Simulation summary

With DFT (PBE), we obtain for AsIn2P (R3m) (-2.4% biaxial strain in the (11-20) plane) a perpendicular strain ε_⊥ along the (11-20) normal of 1.760 %.

With DFT (PBE), we obtain for KLi2AuO2 (P1) a cell volume per atom of 16.0 Å3/atom.

With PBE+D3(BJ), we obtain for I2MoP2W (P-6m2) (at 2 GPa) a ΔV/V of -2.352 %.

With DFT-LDA, we obtain for InGa2As3 (Imm2) (at 2 GPa) a calculated bandgap of 0.25 eV.

With PBE+D3(BJ), we obtain for TiSSe (P63mc) a ΔH_f of -1.14 eV/atom.

With DFT (PBE), we obtain for Al2NP (P3m1) (+2.4% uniaxial strain along [1-100]) a cell volume per atom of 15.4 Å3/atom.

Calculations on B1 BrRb (-1.5% biaxial strain in the (110) plane) with DFT (PBE) yield a lowest optical phonon frequency at Γ (imaginary shown as negative) of 75.45 1/cm, an average ε_∞ of 2.481 and an isotropically averaged refractive index n(λ → ∞) of 1.575. Experiment gives unstrained BrRb (NaCl structure, Fm-3m) an electronic permittivity of 2.33 (square of refractive index) and a refractive index of 1.5528 (at 589 nm, 298 K).

With HSE06 hybrid DFT, we obtain for Br6Na3P (Fm-3m) (at 1 GPa) a calculated minimum direct band gap of 3.084 eV.

Calculations on NiPd (Pm-3m) (at 1.5 GPa) with DFT (PBEsol) yield a net spin moment of 0.45 μ_B/atom.

Calculations on Cr (Im-3m) with DFT (PBE) yield an elastic stiffness coefficient c44 of 98.23 GPa, a VRH Poisson's ratio of 0.291, a polycrystalline longitudinal sound velocity of 7.580 km/s, a polycrystalline shear wave velocity of 4.117 km/s and an elastic Debye temperature θ_D of 607.7 K. In experiments on it, the C44 is 99 GPa (bcc, 298 K), the Poisson's ratio is 0.21 (bcc), the longitudinal speed of sound is 6608 m/s, or 6.608 km/s (293 K), the transverse speed of sound is 4.03 km/s (polycrystal, 293 K) and the Debye temperature is 630 K (compiled low-temperature limit).

Calculations on SnHfO4 (Cmmm) with MACE-MPA-0+D3(BJ) (machine-learned potential) yield a cell volume per atom of 12.5 Å3/atom.

Calculations on F6NiPt (R-3) with DFT (PBE) yield a G_H of 28.77 GPa, a Young's modulus E in the Hill approximation of 69.89 GPa, an elastic stiffness coefficient c11 of 68.55 GPa, an elastic stiffness coefficient c12 of 6.95 GPa, an elastic stiffness coefficient c13 of 37.90 GPa and an elastic stiffness coefficient c33 of 92.27 GPa.

Calculations on BiCuF4 (Cmmm) with r2SCAN meta-GGA yield a ΔH_f of -1.94 eV/atom.

With r2SCAN meta-GGA, we obtain for ZnIn2SnO6 (P-6m2) a cell volume per atom of 12.8 Å3/atom.

Calculations on PdPtTe2 (P-3m1) with DFT (PBE) yield an elastic stiffness coefficient c33 of 142.6 GPa, an elastic stiffness coefficient c44 of 19.44 GPa, a VRH Poisson's ratio of 0.405, a polycrystalline longitudinal sound velocity of 3.580 km/s, a polycrystalline shear wave velocity of 1.434 km/s and an elastic Debye temperature θ_D of 170.8 K.

With DFT (PBEsol), we obtain for a sheet of HfNbSeSTe2 (+1.2% uniaxial strain in its plane, at right angles to a shortest lattice vector) (remark: doubtful) an electronic density of states near the Fermi level (within about 0.2 eV) of 0.636 states/eV per atom.

With MACE-MPA-0 (machine-learned potential), we obtain for CoMgO2 (P4/mmm) a cell volume per atom of 10.6 Å3/atom.

Calculations on trigonal BaSi2 (P-3m1) (at 4 GPa) with DFT-LDA yield an electronic density of states near the Fermi level (within about 0.2 eV) of 0.368 states/eV per atom and a mean Fermi speed of 5.907 10⁵ m/s.

Calculations on Cr2O3 (R-3c) (+0.75% uniaxial strain along [11-20]) with DFT (PBEsol) yield a net spin moment of 0.00 μ_B/atom.

Calculations on GeS (R3m) with r2SCAN meta-GGA (remark: doubtful: it relaxed to a cell whose proportions differ from the given one's by over 8%) yield a cell volume per atom of 21.1 Å3/atom. Experiment gives GeS (Pnma) a volume of 20.48 Å³/atom (diffraction).

With Stillinger-Weber (force field), we obtain for a 2D slab of Mo2SSe3 (+4% uniaxial strain along a shortest lattice vector, other dimensions held) a ΔE vs. the undeformed cell of 15.16 meV/atom and an in-plane uniaxial stress (+ tensile, − compressive) of 3.805 N/m.

With r2SCAN meta-GGA, we obtain for CGe3Si6Sn2 (P1) (+3% biaxial strain in the (010) plane) a calculated bandgap of 0.00 eV.

Calculations on Ag4AlCu3 (Pmm2) (+3% biaxial strain in the (100) plane) with CHGNet 0.3.0 (machine-learned potential) yield a cell volume per atom of 15.8 Å3/atom.

Calculations on O4SiTi (P2) (+3% biaxial strain in the (010) plane) with DFT (PBE) yield a ΔE vs. the undeformed cell of 8.821 meV/atom and a ⟨σ_∥⟩ (tension positive) of 3.388 GPa.

With HSE06 hybrid DFT, we obtain for CdS5Sn4 (I-4m2) (remark: doubtful: so small a gap may close between the k-points) a calculated bandgap of 0.02 eV.

With MACE-MPA-0 (machine-learned potential), we obtain for Au3Cu5Sn8 (Pm) a cell volume per atom of 21.1 Å3/atom.

With HSE06 hybrid DFT, we obtain for a sheet of CdCl2 a calculated minimum direct band gap of 5.334 eV.

Calculations on Au3Co3Fe2 (P4mm) with DFT (PBEsol) yield a cell volume per atom of 13.3 Å3/atom.

Calculations on NbO4Sc (P-4m2) (at 10 GPa) with DFT (PBEsol) yield a cell volume per atom of 9.9 Å3/atom.

Calculations on wurtzite TeZn (P63mc) with r2SCAN+D3(BJ) yield a calculated minimum direct band gap of 1.840 eV. When TeZn (P63mc) is measured, the band gap is 2.3 eV (nanostructure, micro-photoluminescence of single nanowires at room temperature).

Calculations on Ge2Si3Sn (P3m1) with DFT (PBE) yield a lattice constant a of 4.061 Å, a lattice parameter c of 10.02 Å, a ρ of 4.039 g/cm^3 and an average nearest-neighbor distance of 2.453 Å.

Calculations on Pb2ZrGeN4 (Cm) (-2% biaxial strain in the (100) plane) with DFT (PBEsol) yield an average electron effective mass of 0.45 m₀.